Compound & Space group & Case & observed & Method & Remark & Result \\
\hline
Sr2Zn3InAl4 & P-4m2 & neutral Al vacancy (site 1 of 3), 30-atom cell & - & DFT (r2SCAN) & - & near-Fermi-level density of states (DOS, window half-width ≈ 0.4 eV) 0.356 states/eV per atom \\
LiZn2GaO4 & I-42m & neutral lithium-on-zinc antisite defect, 32-atom host supercell, chemical potentials taken from the elemental phases & - & DFT (PBEsol) & - & formation energy E_f 0.92 eV \\
TaNb2W2Mo & - & (100) surface slab, approximately 10 Å thick, indexed in the unit cell of the ordered structure & - & hybrid DFT (HSE06) & - & calculated VBM–CBM gap 0.00 eV \\
CaYTeSe & R3m & (11-20) slab, slab thickness = 4.2 Å & - & DFT (PBEsol) & - & near-Fermi-level density of states (DOS, window half-width ≈ 0.2 eV) 0.869 states/eV per atom \\
WAgCu & I4mm & (100) slab, slab thickness = 10.9 Å & - & DFT (r2SCAN) & - & E_vac − EF 4.39 eV \\
WMo2Ru5 & Fmm2 & neutral tungsten-site vacancy, calculated in a cell of 32 atoms & - & DFT (PBEsol) & - & near-Fermi-level density of states (DOS, window half-width ≈ 0.4 eV) 0.943 states/eV per atom \\
SrMgPt2Sn & I-4m2 & neutral magnesium-on-platinum antisite defect, 25-atom host supercell, chemical potentials taken from the elemental phases & - & DFT (r2SCAN) & - & formation energy E_f 1.90 eV \\
Pb2SO5 & C2/m & - & formation enthalpy = -1182 kJ/mol, or -1.531 eV/atom (lanarkite, 298 K) & DFT (r2SCAN) & - & E_f -1.53 eV atom⁻¹ \\
CaRh2B2 & Fddd & (010) slab, slab thickness = 9.2 Å & - & hybrid DFT (HSE06) & doubtful: it includes the strain energy of another functional's geometry & specific surface energy 1.87 J/m2 \\
Mg2MnCl6 & C2/m & - & - & vdW-DF-C09 & doubtful: it includes the strain energy of another functional's geometry & E_f -1.89 eV atom⁻¹ \\
Ba2Au3Sn4Ge & P-4m2 & neutral gold-site vacancy (4-fold site), 30-atom host supercell, chemical potentials taken from the elemental phases & - & DFT (r2SCAN) & - & formation energy E_f 1.02 eV \\
InGa2BAs4 & Cm & (010) slab, slab thickness = 9.8 Å & - & DFT (r2SCAN) & - & ionization energy 5.10 eV \\
VWMoGe6 & Fmm2 & (100) surface, 7.0 Å film & - & r2SCAN+rVV10 & - & near-Fermi-level density of states (DOS, window half-width ≈ 0.2 eV) 0.590 states/eV per atom; spin polarization near the Fermi level -7.61 %; largest on-site spin moment 2.177 μB \\
Y5ScAl4 & P4/mmm & neutral yttrium-on-aluminum antisite defect (site 2 of 2), 40-atom host supercell, chemical potentials taken from the elemental phases & - & MACE-MPA-0 (machine-learned potential) & - & formation energy E_f 1.51 eV \\
SrPdTe & I41md & - & - & PET-OMAD-S (machine-learned potential) & - & E_f -1.12 eV atom⁻¹ \\
ordered Mg0.5Zn0.5S0.75Se0.25 & R3m & aluminum incorporated on the zinc sublattice (next to 4 S), 1/8 substitution & - & hybrid DFT (HSE06) & - & calculated largest energy gap near the Fermi level 2.670 eV; calculated ε(lowest unoccupied) − ε(highest occupied) 0.000 eV \\
BaBF5 & Pmn21 & (100) surface, 12.4 Å film & - & r2SCAN+SOC & doubtful: it includes the strain energy of another functional's geometry & specific surface energy 0.41 J/m2 \\
Y2PtAg & P4/mmm & - & - & DFT (PBEsol) & - & cell volume per atom 21.7 Å^3/atom \\
Ti5O2 & - & (001) surface slab, ca. 8 Å thick & - & BEEF-vdW & - & E_vac − EF 3.27 eV \\
LiSrHTa2O7 & Ama2 & - & a = 5.553, b = 5.526, c = 18.777 Å (295 K, neutron powder diffraction, on the paper's own axes) & DFT (r2SCAN) & - & unit cell dimension a 5.562 Å; cell parameter along the b axis 5.532 Å; lattice parameter c 18.74 Å \\
WIrRh & P21/m & (010) slab, slab thickness = 8.7 Å & - & r2SCAN+SOC & - & near-Fermi-level density of states (DOS, window half-width ≈ 0.2 eV) 1.004 states/eV per atom \\
In4P3Sb & R3m & neutral P-on-Sb antisite, 32-atom cell & - & hybrid DFT (HSE06) & - & calculated ε(lowest unoccupied) − ε(highest occupied) 0.175 eV \\
CaMgLa2 & P4mm & (110) slab, slab thickness = 10.4 Å & - & hybrid DFT (HSE06) & - & calculated VBM–CBM gap 0.00 eV \\
VCrPd6 & P4/mmm & neutral chromium-on-palladium antisite defect (next to 4 Cr and 8 Pd), 32-atom host supercell, chemical potentials taken from the elemental phases & - & DFT (PBEsol) & - & formation energy E_f 1.25 eV \\
Pt4Cu & R-3m & (10-11) slab, slab thickness = 9.4 Å & - & BEEF-vdW & - & E_vac − EF 5.60 eV \\
WCr7 & R-3m & - & - & DFT (PBEsol) & - & near-Fermi-level density of states (DOS, window half-width ≈ 0.4 eV) 0.806 states/eV per atom \\
Ga2AlB2As5 & R3m & neutral arsenic-site vacancy (next to 4 B), calculated in a cell of 30 atoms & - & DFT (r2SCAN) & - & calculated ε(lowest unoccupied) − ε(highest occupied) 0.000 eV \\
CuNb2Se6 & C2/m & - & - & HSE06+D3(BJ) & doubtful: it includes the strain energy of another functional's geometry & E_f -0.64 eV atom⁻¹ \\
TaCoGe & F-43m & iridium incorporated on the cobalt sublattice, 1/8 substitution & - & BEEF-vdW & - & calculated largest energy gap near the Fermi level 0.975 eV; calculated ε(lowest unoccupied) − ε(highest occupied) 0.975 eV \\
Sr2UCu2S5 & C2/m & - & - & DFT (PBEsol) & - & calculated VBM–CBM gap 0.00 eV \\
La5PAs4 & Immm & (100) surface, 4.3 Å film & - & DFT (PBEsol) & - & ionization energy 3.52 eV \\
Ba2VN3 & Cmcm & neutral barium-site vacancy, calculated in a cell of 36 atoms & - & DFT-LDA & - & calculated largest energy gap near the Fermi level 1.016 eV; calculated ε(lowest unoccupied) − ε(highest occupied) 0.000 eV \\